{"formula": "RbCaSbI6", "sg": "P312", "case": "+1.5% biaxial strain in the (0001) plane", "xc": "HSE06", "lattice constant a [Å]": 8.084, "lattice constant c [Å]": 7.971, "density [g/cm³]": 3.713, "mean distance to the nearest neighbour [Å]": 3.130, "shortest distance from Rb to its first shell of neighbours [Å]": 3.751, "longest distance from Rb to its first shell of neighbours [Å]": 3.751}
{"formula": "Ag2CdGeTe4", "sg": "I-4", "xc": "r2SCAN", "lattice constant a [Å]": 6.427, "lattice constant c [Å]": 12.51, "density [g/cm³]": 5.856, "mean distance to the nearest neighbour [Å]": 2.692}
{"formula": "Al2CO", "sg": "R-3m", "case": "+1.5% (10-10) biaxial strain", "xc": "r2SCAN", "lattice constant a [Å]": 3.055, "lattice constant c [Å]": 29.65, "density [g/cm³]": 3.370, "mean distance to the nearest neighbour [Å]": 1.958, "shortest distance from Al to its first shell of neighbours [Å]": 1.915, "longest distance from Al to its first shell of neighbours [Å]": 2.224, "experiment": "unstrained Al2CO (wurtzite, P63mc): density = 3.09 g/cm³ (X-ray density)"}
{"formula": "SrAl4O7", "sg": "C2/c", "case": "[010] axis strained uniaxially by +2%", "xc": "r2SCAN", "lattice constant a [Å]": 12.99, "lattice constant b [Å]": 9.210, "lattice constant c [Å]": 5.526, "density [g/cm³]": 3.219, "mean distance to the nearest neighbour [Å]": 1.815, "shortest distance from Al to its first shell of neighbours [Å]": 1.733, "experiment": "SrAl4O7 (C2/c): a = 13.039, b = 9.011, c = 5.536 Å (crystal structure refinement, on the paper's own axes); SrAl4O7 (β, orthorhombic, Cmme): density = 4.84 g/cm³ (single crystal, X-ray density, phase prepared at high pressure)"}
{"formula": "SnP3", "sg": "R-3m", "xc": "PBEsol", "lattice constant a [Å]": 7.369, "lattice constant c [Å]": 10.35, "density [g/cm³]": 4.332, "mean distance to the nearest neighbour [Å]": 2.339, "experiment": "a = 7.366 Å (XRD), density = 4.1 g/cm³ (273 K)"}
{"formula": "Ba3BPO3", "sg": "P63/mmc", "xc": "r2SCAN", "lattice constant a [Å]": 5.515, "lattice constant c [Å]": 13.62, "density [g/cm³]": 4.646, "mean distance to the nearest neighbour [Å]": 2.148, "experiment": "a = 5.502, c = 13.506 Å (diffraction)"}
{"formula": "SnTiTe4", "sg": "P2/m", "case": "at 1.5 GPa", "xc": "r²SCAN+D3(BJ)", "lattice constant a [Å]": 6.258, "lattice constant b [Å]": 3.851, "lattice constant c [Å]": 7.186, "density [g/cm³]": 6.495, "mean distance to the nearest neighbour [Å]": 2.789, "mean distance from the Sn site to its 6 nearest neighbours [Å]": 2.937}
{"formula": "Y4AsBiSb2", "sg": "Cmmm", "case": "-3.6% (001) biaxial strain", "xc": "r2SCAN", "lattice constant a [Å]": 8.396, "lattice constant b [Å]": 11.84, "lattice constant c [Å]": 4.440, "density [g/cm³]": 6.644, "mean distance to the nearest neighbour [Å]": 2.937, "shortest distance from Bi to its first shell of neighbours [Å]": 3.060}
{"formula": "SrPtTeO6", "sg": "P312", "xc": "r2SCAN", "lattice constant a [Å]": 5.231, "lattice constant c [Å]": 5.404, "density [g/cm³]": 6.564, "mean distance to the nearest neighbour [Å]": 2.017, "shortest distance from O to its first shell of neighbours [Å]": 1.946, "longest distance from O to its first shell of neighbours [Å]": 2.015}
{"formula": "rhombohedral WS2", "xc": "r²SCAN+D3(BJ)", "lattice constant a [Å]": 3.171, "lattice constant c [Å]": 18.56, "density [g/cm³]": 7.645, "mean distance to the nearest neighbour [Å]": 2.405, "shortest distance from W to its first shell of neighbours [Å]": 2.405, "longest distance from W to its first shell of neighbours [Å]": 2.405, "experiment": "a = 3.162, c = 18.5 Å (rhombohedral), density = 7.73 g/cm³ (3R)"}
{"formula": "ScRuCo2C", "sg": "P4/mmm", "case": "+1% (001) biaxial strain", "xc": "r2SCAN", "lattice constant a [Å]": 3.875, "lattice constant c [Å]": 4.006, "density [g/cm³]": 7.614, "mean distance to the nearest neighbour [Å]": 2.111, "shortest distance from Ru to its first shell of neighbours [Å]": 2.003, "longest distance from Ru to its first shell of neighbours [Å]": 2.003}
{"formula": "Mg2FeH6", "sg": "Fm-3m", "xc": "PBEsol", "lattice constant a [Å]": 6.336, "density [g/cm³]": 2.885, "mean distance to the nearest neighbour [Å]": 1.705, "experiment": "a = 6.447 Å (cubic, powder, diffraction), density = 2.72 g/cm³"}
{"formula": "Ba3CaTa2O9", "sg": "P-3m1", "xc": "r2SCAN", "lattice constant a [Å]": 5.908, "lattice constant c [Å]": 7.298, "density [g/cm³]": 7.212, "mean distance to the nearest neighbour [Å]": 2.182, "shortest distance from Ca to its first shell of neighbours [Å]": 2.269, "longest distance from Ca to its first shell of neighbours [Å]": 2.269, "experiment": "a = 5.903, c = 7.274 Å (powder, time-of-flight neutron diffraction)"}
{"formula": "MgSO4", "sg": "I-4", "case": "[001] axis strained uniaxially by +1%", "xc": "HSE06", "lattice constant a [Å]": 5.246, "lattice constant c [Å]": 7.730, "density [g/cm³]": 1.879, "mean distance to the nearest neighbour [Å]": 1.536, "shortest distance from O to its first shell of neighbours [Å]": 1.458, "longest distance from O to its first shell of neighbours [Å]": 1.458, "experiment": "unstrained MgSO4 (orthorhombic, Cmcm): density = 2.96 g/cm³"}
{"formula": "BaPt2As", "sg": "I-42d", "xc": "r2SCAN", "lattice constant a [Å]": 5.230, "lattice constant c [Å]": 16.17, "density [g/cm³]": 9.047, "mean distance to the nearest neighbour [Å]": 2.679, "shortest distance from Ba to its first shell of neighbours [Å]": 3.489, "longest distance from Ba to its first shell of neighbours [Å]": 3.698}
{"formula": "Cd2Hg2ZnSe5", "sg": "R3m", "xc": "r2SCAN", "lattice constant a [Å]": 4.280, "lattice constant c [Å]": 52.69, "density [g/cm³]": 6.475, "mean distance to the nearest neighbour [Å]": 2.599, "shortest distance from Hg to its first shell of neighbours [Å]": 2.653, "longest distance from Hg to its first shell of neighbours [Å]": 2.661}
{"formula": "SiO2", "sg": "Ibam", "case": "[100] axis strained uniaxially by -3.6%", "xc": "r2SCAN", "lattice constant a [Å]": 4.675, "lattice constant b [Å]": 10.74, "lattice constant c [Å]": 8.932, "density [g/cm³]": 2.669, "mean distance to the nearest neighbour [Å]": 1.608, "shortest distance from O to its first shell of neighbours [Å]": 1.605, "experiment": "unstrained SiO2 (amorphous, fused quartz glass): density = 2.2 g/cm³ (293 K)"}
{"formula": "ZrSn2S5Se", "sg": "P3m1", "xc": "r²SCAN+D3(BJ)", "lattice constant a [Å]": 3.690, "lattice constant c [Å]": 17.88, "density [g/cm³]": 4.473, "mean distance to the nearest neighbour [Å]": 2.585}
{"formula": "VGeO4", "sg": "I-4", "case": "-1% uniaxial strain along [001]", "xc": "HSE06", "lattice constant a [Å]": 5.234, "lattice constant c [Å]": 8.053, "density [g/cm³]": 2.824, "mean distance to the nearest neighbour [Å]": 1.748, "shortest distance from Ge to its first shell of neighbours [Å]": 1.744, "longest distance from Ge to its first shell of neighbours [Å]": 1.744}
{"formula": "InGa3AsBi3", "sg": "Amm2", "case": "+1% (001) biaxial strain", "xc": "r2SCAN", "lattice constant a [Å]": 4.495, "lattice constant b [Å]": 8.973, "lattice constant c [Å]": 12.45, "density [g/cm³]": 6.786, "mean distance to the nearest neighbour [Å]": 2.638, "shortest distance from Ga to its first shell of neighbours [Å]": 2.516}
{"formula": "ordered Mg0.75Hg0.25Te", "sg": "P-43m", "xc": "r2SCAN", "lattice constant a [Å]": 6.488, "density [g/cm³]": 4.765, "mean distance to the nearest neighbour [Å]": 2.802, "shortest distance from Mg to its first shell of neighbours [Å]": 2.794, "longest distance from Mg to its first shell of neighbours [Å]": 2.794}
{"formula": "VRuCoSi3", "sg": "R3m", "case": "at 3 GPa", "xc": "r2SCAN", "lattice constant a [Å]": 3.806, "lattice constant c [Å]": 19.73, "density [g/cm³]": 5.941, "mean distance to the nearest neighbour [Å]": 2.312, "shortest distance from Si to its first shell of neighbours [Å]": 2.237, "longest distance from Si to its first shell of neighbours [Å]": 2.728}
{"formula": "VFePtPd", "sg": "I-4m2", "xc": "r2SCAN", "remark": "doubtful", "lattice constant a [Å]": 3.810, "lattice constant c [Å]": 7.752, "density [g/cm³]": 12.05, "mean distance to the nearest neighbour [Å]": 2.694}
{"formula": "monoclinic Ba2BiTaO6", "case": "[001] axis strained uniaxially by -1%", "xc": "r2SCAN", "lattice constant a [Å]": 10.44, "lattice constant b [Å]": 6.074, "lattice constant c [Å]": 6.048, "density [g/cm³]": 8.033, "mean distance to the nearest neighbour [Å]": 2.166, "shortest distance from O to its first shell of neighbours [Å]": 1.992}